DFT results

trigonal RbMgInBr6 in P312 by B3PW91 => computed min. direct gap 4.336 eV
cubic CoMgSb in F-43m by DFT (LDA) => volume per atom 17 Å^3/atom
antiperovskite Mn4N in Pm-3m by MACE-MPA-0 (machine-learned potential) => volume per atom 10 Å^3/atom; vs measured: volume 11.57 Å³/atom (diffraction)
cubic Ra2ZnWO6 in Fm-3m by DFT-HSE06 => incompressibility 132 GPa
cubic MgZnGe in F-43m by GAM => heat of formation 0.3 eV/atom
monoclinic SiO2 in Cc by HISS => computed band gap 8.5 eV; vs measured: SiO2 (phase not stated): band gap 9.0 eV (300 K)
cubic MgYAuGa in F-43m, under uniaxial strain of -1% in the [110] direction by MACE-MPA-0 (machine-learned potential) (remark: without LO-TO splitting) => highest phonon wavenumber at q = 0 (without LO–TO splitting) 197 1/cm
calcite-type MgCO3, at 5 GPa by PET-OMAD-S (machine-learned potential) => elastic stiffness constant C44 66.02 GPa, Poisson's ratio (Hill) 0.254, polycrystalline longitudinal sound velocity 8.788 km/s, polycrystalline transverse sound velocity 5.050 km/s, elastic-constant Debye temperature T_D 805.1 K; vs measured: MgCO3 (R-3c) at ambient pressure: Debye temperature 746.8 K (single crystal, 298 K, from elastic constants, Hill average from single-crystal elastic constants, ultrasonic pulse); MgCO3 (calcite type, R-3c) at ambient pressure: Poisson's ratio 0.251 (298 K, Hill average from measured single-crystal stiffnesses, ultrasonic pulse), transverse speed of sound 4.751 km/s (298 K, Hill average from measured single-crystal stiffnesses, ultrasonic pulse); MgCO3 (magnesite, R-3c) at ambient pressure: C44 54.8 GPa (298 K), longitudinal speed of sound 8.2 km/s